First-principles data

In$_3$Au$_3$P$_4$ in R3m, no. 160 | r2SCAN+rVV10 | heat of formation 0.02 eV per atom
TiSi$_2$O$_6$ in C2/c, no. 15 | r2SCANh | heat of formation -3.11 eV per atom
BiAgBa$_2$ in Fm-3m, no. 225 | r2SCAN+rVV10 | heat of formation -0.79 eV per atom
NaTaH4 in P4/mmm | r²SCAN | heat of formation -0.20 eV per atom
IrFeLaO$_6$ in P2$_1$/m, no. 11 | r2SCAN+U | heat of formation -1.90 eV per atom
hexagonal Li3P in P63/mmc | r²SCAN | heat of formation -0.80 eV per atom
LuSbTe in P4/nmm, no. 129 | r²SCAN | heat of formation -1.10 eV per atom
triclinic F3MnO3W in P1 | r2SCAN+U | heat of formation -2.47 eV per atom
Hf$_5$La$_2$O$_{13}$ in P1, no. 1 | r²SCAN | heat of formation -3.76 eV per atom
tetragonal pentamolybdenum trisilicide | GGA-PBE | heat of formation -0.40 eV per atom; vs observed: formation enthalpy -309.6 kJ/mol (298 K, Knudsen effusion)
MnBr2 in P2/m | r2SCAN+rVV10 | heat of formation -1.20 eV per atom; vs observed: MnBr2 (hexagonal, P-3m1): formation enthalpy -384.9 kJ/mol (298 K)
Fe4Co2SiAs in R-3m | r²SCAN | heat of formation -0.17 eV per atom
Al$_3$C$_2$N$_3$ in Cm, no. 8 | GGA-PBE | heat of formation -0.35 eV per atom
manganese(II) oxide (MnO) in Pa-3, no. 205 | r2SCAN+U | heat of formation -1.87 eV per atom; vs observed: MnO (manganosite, Fm-3m): formation enthalpy -385.22 kJ/mol (298 K, calorimetry)
Sr$_5$Si$_3$ in I4/mcm, no. 140 | r²SCAN | heat of formation -0.48 eV per atom; vs observed: formation enthalpy -350 kJ/mol (powder, 298 K, Knudsen effusion mass spectrometry and weight loss)
Ta$_4$BP in I422, no. 97 | r²SCAN | heat of formation -0.65 eV per atom
Ti5ZnGa2 in I4/mcm | r²SCAN | heat of formation -0.40 eV per atom
thallium tetrathiophosphate (Tl$_3$PS$_4$) in I-43m, no. 217 | r²SCAN | heat of formation -0.47 eV per atom
Cs$_2$SbBrCl$_5$ in I4$_1$/amd, no. 141 | HSEsol | heat of formation -1.45 eV per atom
RbOH·H$_2$O in Cmc2$_1$, no. 36 | r²SCAN | heat of formation -1.29 eV per atom; vs observed: RbOH(H2O) (phase not stated): formation enthalpy -177.8 kcal/mol (298 K)
half-Heusler SnPdHf | GGA-PBE | heat of formation -0.70 eV per atom
TaO$_5$As in Cmc2$_1$, no. 36 | r²SCAN | heat of formation -2.23 eV per atom
NbOF3 in I4 | r2SCAN+rVV10 | heat of formation -3.25 eV per atom
SnOsTaLi in F-43m, no. 216 | r²SCAN | heat of formation -0.34 eV per atom